Ca₆La₆O₃(BO₃)₇F₃ (P6̄, hexagonal) / DFT (r2SCAN) / computed electronic band gap: 5.7 eV
BeCO₃ (beryllium carbonate) (P1, triclinic) / r²SCAN+rVV10 / computed electronic band gap: 5.8 eV
AlSiCN (R3m, rhombohedral) / r²SCAN+D4 / computed electronic band gap: 2.2 eV
InS (indium monosulfide) (R3m, rhombohedral) / r²SCAN+rVV10 / computed electronic band gap: 1.2 eV; vs measured: InS (orthorhombic, Pnnm): band gap 2.11 eV (single crystal, 10 K, optical absorption)
CdGaPS (R3m, rhombohedral) / DFT (r2SCAN) / computed electronic band gap: 1.7 eV
LiPO₂F₂ (lithium difluorophosphate) (C2/m, monoclinic) / hybrid DFT (HSE06) / computed electronic band gap: 7.6 eV
BaPb₂IF₅ (P4/nmm, tetragonal) / hybrid DFT (HSE06) / computed electronic band gap: 3.9 eV
NaLiS (P4/nmm, tetragonal) / hybrid DFT (HSE06) / computed electronic band gap: 4.3 eV